DFT results

[HSE06] SnZn2O3 (Cm, monoclinic): calculated band gap = 1.5 eV
[PBE] FeNiB2(010) (Pmc21, orthorhombic), 11.8 Å thin film (remark: doubtful): calculated band gap = 0.0 eV
[HSEsol] Sb4Se3S3, sheet: calculated band gap = 1.5 eV
[PBE] TiCu(11-20) (P-6m2, hexagonal), 5.4 Å thin film: calculated band gap = 0.0 eV
[PBE] bcc elemental iron(111) (Im-3m, cubic), 4.1 Å thin film: calculated band gap = 0.0 eV [experimental value: bulk Fe (Im-3m): band gap 0 eV (a metal, no gap)]
[PBE] AlInN2 (Cm, monoclinic): calculated band gap = 1.4 eV [experimental value: Al0.5In0.5N (alloy, wurtzite, P63mc): optical gap 2.56 eV (film, sputtered on sapphire, degenerate n-type 10^20-10^21 cm-3, Burstein-Moss shifted)]
[PBEsol] H2MgO2, atomically thin sheet: calculated band gap = 3.3 eV
[HSE06@PBE] SrCa2F6 (P-3m1), (10-10) surface, 10.2 Å film: calculated band gap = 7.8 eV
[HSE06@PBE] rutile hafnium dioxide(001) (P42/mnm, tetragonal), 9.6 Å thin film: calculated band gap = 5.6 eV [experimental value: bulk HfO2 (monoclinic, P21/c): band gap 5.8 eV]
[HSE06@PBE] sodium yttrium sulfide(11-20) (R-3m, rhombohedral), 5.9 Å thin film: calculated band gap = 2.9 eV [experimental value: NaYS2 (R-3m): optical gap 4.01 eV (at room temperature, from photoluminescence excitation spectra, on an Eu-doped single crystal)]
[r²SCAN] Zr2Ni (I4/mcm), (101) surface, 10.0 Å film: calculated band gap = 0.0 eV [experimental value: bulk Zr2Ni (I4/mcm): band gap 0 eV (a metal, no gap)]
[PBE0@PBE] Ca4SiGe(101) (P4/mmm, tetragonal), 8.2 Å thin film: calculated band gap = 1.9 eV
[r²SCAN] WSiGe (Pmmn): calculated band gap = 0.0 eV
[PBE0@PBE] zinc-blende cadmium(II) telluride: calculated band gap = 2.0 eV [experimental value: band gap 1.5 eV (zinc blende)]
[LDA+U] Ta2NbVO10 (Pm, monoclinic): calculated band gap = 0.8 eV
[HSE03] AgLiCl2 (R-3m), (10-10) surface, 6.4 Å film: calculated band gap = 2.4 eV
[PBE] potassium lutetium tetrafluoride(11-20) (R-3m, rhombohedral), 7.8 Å thin film: calculated band gap = 5.9 eV
[revTPSS] magnesium monoxide, (001)-oriented film, thickness ≈ 8 Å: calculated band gap = 3.8 eV
[r2SCAN+D3(BJ)] Sn3Si2GeO12 (P2, monoclinic): calculated band gap = 3.1 eV
[LDA] In2Al2As3Sb (Amm2): calculated band gap = 0.0 eV
[HSE06@PBE] β-zinc diphosphide(001) (P21/c, monoclinic), 7.4 Å thin film (remark: doubtful: the step to a band edge, which was taken from another method's bands, may not hold here): calculated band gap = 0.5 eV [experimental value: bulk ZnP2 (black modification (type 2), P21/c): band gap 1.6 eV (single crystal, 2 K, from D exciton series, E perpendicular to c)]
[r2SCANh] Li2BiNbO6 (Amm2): calculated band gap = 1.6 eV
[revPBE] NaLiAsPN4(100) (I-4, tetragonal), 12.4 Å thin film: calculated band gap = 1.2 eV
[r²SCAN] zinc-blende GaP (F-43m): calculated band gap = 1.8 eV [experimental value: band gap 2.26 eV (approximate)]